Crystal  Symmetry  Case  experimental value  Theory  Result
Ba2LaSbO6  C2/m  on the lattice of Ba2LaBiO6  -  DD-RSH-CAM  theoretical Eg^dir 6.693 eV
Ba2IrAgN  P4/mmm  -  -  DFT-r2SCAN  unit cell dimension a 5.802 Å; unit-cell edge length c 3.775 Å; volumetric mass density 7.694 g cm⁻³; average nearest-neighbor distance 2.608 Å; mean nearest-neighbour (NN) distance of barium for a coordination number of 2 2.901 Å
TiTaZnC  #160  -  -  TM  ΔEf -0.51 eV atom⁻¹
ZnGa2GeN4  Pm  on the lattice of ZnAl2GeN4  unstrained ZnGa2GeN4 (alloy, P63mc): band gap = 3.02 eV  DFT-HSE06  theoretical E_gap 2.56 eV